DFT results

Task: estimate the r²SCAN result for Ag4AlGa3Te8 (space group C2).
Answer: V/N 30.7 Å^3/atom

Task: estimate the r²SCAN result for Sc3Zn4Si4 (space group Immm) (uniaxially strained by -3.6% along [010]).
Answer: V/N 16.0 Å^3/atom

Task: estimate the r2SCAN+rVV10 result for C5H12S4 (space group I-4).
Answer: V/N 11.3 Å^3/atom

Q: What does PET-MAD-S 1.6+D3(BJ) (machine-learned potential) give for Na2TeF6 (space group P-31m) (P-31m-type order, 67% pairs of dissimilar atoms)?
A: The V/N is 14.1 Å^3/atom.

Q: What does PET-MAD-S 1.6 (machine-learned potential) give for ordered InAs0.2Sb0.8 (space group R3m) (+1.5% (0001) biaxial strain)?
A: The V/N is 34.3 Å^3/atom.

Q: What does PET-OMat-S (machine-learned potential) give for Ni5Si3 (space group Cmmm)?
A: The V/N is 11.0 Å^3/atom.

Q: What does r2SCAN+D3(BJ)-ATM give for HfTiSn4Al6 (space group I-42m)?
A: The V/N is 19.5 Å^3/atom.

Q: What does DFT-LDA give for L12 TiPd3 (space group Pm-3m) (+1.2% (111) biaxial strain)?
A: The V/N is 14.3 Å^3/atom.
Experimentally, unstrained TiPd3 (Pm-3m) has a volume of 13.94 Å³/atom (diffraction).